DFT results

* ordered Mg0.5Zn0.5O [R-3m, rhombohedral], under biaxial strain of -4.5% in the (0001) plane: PBEsol+U calculated smallest direct gap 3.382 eV [experiment: Mg0.5Zn0.5O (alloy, P63mc): band gap = 4.5 eV (film)]
* NaY3S3TeSe [P-6]: DFT (PBEsol) calculated smallest direct gap 1.338 eV
* 2H-CuInO2: DFT-LDA calculated smallest direct gap 0.774 eV
* ordered Sc0.6In0.4N [R-3m, rhombohedral]: AM05 calculated smallest direct gap 1.790 eV
* LiC [Immm, orthorhombic], under biaxial strain of -0.75% in the (100) plane: PBE0@PBE calculated smallest direct gap 5.402 eV
* Sn2InTaO6 [P4/mmm]: HSE06@PBE calculated smallest direct gap 2.812 eV
* In2GaAlS6 [P-6m2, hexagonal], external pressure of 1 GPa: DFT (PBE) calculated smallest direct gap 0.268 eV
* GaBP2 [P-4m2], -2% biaxial strain in the (001) plane: B3LYP calculated smallest direct gap 2.156 eV
* Na2SiO3 [Cmc2_1, orthorhombic]: HSE06@PBE calculated smallest direct gap 5.990 eV
* ordered W0.5Mo0.5O2 [P-6m2, hexagonal], under biaxial strain of -2% in the (0001) plane: GW (G0W0@PBE) calculated smallest direct gap 2.236 eV
* InAlO3 [R32, rhombohedral]: DFT (PBEsol) calculated smallest direct gap 2.784 eV
* anti-CdCl2-type Cs2O [R-3m, rhombohedral], under biaxial strain of -1.5% in the (0001) plane: DFT (PBEsol) calculated smallest direct gap 1.495 eV [experiment: unstrained Cs2O (R-3m): smallest direct gap = 2.2 eV (powder, 4.2 K, optical absorption)]